Calculated properties

At the HISS level, chalcopyrite copper aluminium ditelluride shows a calculated minimum direct energy gap of 2.616 eV. As measured, it has a band gap of 2.06 eV (chalcopyrite, 300 K).
According to LDA, orthorhombic Cu₂SiS₃ [Cmc2₁] (+0.75% biaxial strain in the (010) plane) has a calculated minimum direct energy gap of 1.349 eV. Experiment gives unstrained Cu2SiS3 (Cc) a band gap of 2.56 eV (powder).
According to HSE06, monoclinic Pb₃Zn₂S₅ [C2/m] has a calculated minimum direct energy gap of 1.154 eV.
According to r2SCAN+SOC, trigonal RbAgPbF₆ [P312] has a calculated minimum direct energy gap of 1.525 eV.